- hexagonal YGaO3 (P63cm), substitutional arsenic impurity at the gallium site, 1 in 6: GGA-PBEsol calculated maximum bandgap in the neighbourhood of the Fermi energy 2.141 eV, calculated HOMO-LUMO energy gap ΔEHL 2.141 eV
- In3Ga2AlN6 (P2): HSE06 hybrid DFT calculated maximum bandgap in the neighbourhood of the Fermi energy 1.857 eV, calculated HOMO-LUMO energy gap ΔEHL 1.857 eV
- Rb2SrCaAs2 (P-4m2), substitutional antimony impurity at the arsenic site, 1 in 8: DD-PBE0 calculated maximum bandgap in the neighbourhood of the Fermi energy 2.028 eV, calculated HOMO-LUMO energy gap ΔEHL 2.028 eV
- MgSiO3 post-perovskite (Cmcm), Re substituting for Mg, 16.7% Re: r2SCAN meta-GGA calculated maximum bandgap in the neighbourhood of the Fermi energy 2.703 eV, calculated HOMO-LUMO energy gap ΔEHL 0.988 eV; vs measured: undoped MgSiO3 (enstatite, Pbca): band gap = 8.8 eV (300 K, normal-incidence specular reflectance)
- AuAsS4 (P-1), substitutional germanium impurity at the arsenic site, 16.7% Ge: DD-RSH-CAM calculated maximum bandgap in the neighbourhood of the Fermi energy 1.299 eV
- RbK2Cu3As2 (R-3m): HSE06 hybrid DFT calculated maximum bandgap in the neighbourhood of the Fermi energy 2.065 eV, calculated HOMO-LUMO energy gap ΔEHL 2.065 eV
- 6H-zinc sulfide, neutral missing sulfur atom (site 2 of 3), 36-atom cell: DFT-LDA calculated maximum bandgap in the neighbourhood of the Fermi energy 1.923 eV, calculated HOMO-LUMO energy gap ΔEHL 1.923 eV; vs measured: undoped ZnS (6H, P63mc): band gap = 3.84 eV
- CdSnO3 (Pnma), Si substituting for Sn, 1 in 8: HSE06 hybrid DFT calculated maximum bandgap in the neighbourhood of the Fermi energy 2.558 eV, calculated HOMO-LUMO energy gap ΔEHL 2.558 eV; vs measured: undoped CdSnO3 (Pnma): band gap = 3.0 eV (powder)